crystal & space group & theory & result & lab value \\
\hline
CsFeO2 & P213, no. 198 & HSE06 & average volume per atom 18.9 A^3/atom & - \\
As2Cu2O7 & Fdd2, no. 43 & r2SCAN+U & density 4.88 g/cm^3; energy relative to competing phases 6 meV/atom & As2Cu2O7 (monoclinic): density = 4.67 g/cm³ \\
(10-11)-oriented Fe6Mn2Ta surface & R-3, no. 148 & r²SCAN & surface energy per unit area 2.23 J/m^2 & - \\
Cr2IrSe5 & C2/m, no. 12 & r2SCAN+rVV10 & formation energy -0.61 eV atom⁻¹ & - \\
GeHf4O16Zr3 & I-4m2, no. 119 & HSE06 & theoretical VBM–CBM gap 5.65 eV & - \\
L11 PtCu & R-3m & r²SCAN & magnetic moment 0.00 Bohr magnetons per atom & - \\
Al2C & P-3m1, no. 164 & r²SCAN & density 2.67 g/cm^3; energy relative to competing phases 92 meV/atom; cohesive energy of the solid 5.01 eV atom⁻¹; total DOS at the Fermi energy 0.10 per eV per atom & - \\
LaBiZnO4 & P-1 & r2SCAN+rVV10 & density 6.08 g/cm^3; energy relative to competing phases 179 meV/atom; cohesive energy of the solid 4.98 eV atom⁻¹ & - \\
cubic Laves phase Co2Lu & Fd-3m, no. 227 & r²SCAN & ferromagnetic stabilization energy at fixed geometry 86.5 meV per magnetic atom; change in E_AFM − E_FM per 1% volume expansion -0.83 meV per magnetic atom; volume change on going from antiparallel to parallel spin order -0.48 %; ratio of local moment magnitudes in the ferromagnetic state to those in the antiferromagnetic state 1.06 & - \\
Bi2PoSeTe & R-3m, no. 166 & r2SCAN+rVV10 & formation energy -0.31 eV atom⁻¹ & - \\
NO5Ta & P21/c, no. 14 & r2SCAN+rVV10 & magnetic moment 0.00 Bohr magnetons per atom & - \\
GeNbO & C2/m & r²SCAN & magnetic moment 0.00 Bohr magnetons per atom & - \\
Lu2O7Si2 & C2/m, no. 12 & HSE06 & theoretical direct band gap 6.49 eV & optical gap = 7.15 eV (10 K, exciton peak in synchrotron VUV luminescence excitation) \\
MnZrO3 & R-3 & r2SCAN+U & density 5.23 g/cm^3; energy relative to competing phases 40 meV/atom & - \\
Al4MgO12TiY2 & Pm, no. 6 & r²SCAN & average volume per atom 9.6 A^3/atom & - \\
AsS & C2/m, no. 12 & r2SCAN+rVV10 & theoretical direct band gap 0.55 eV & - \\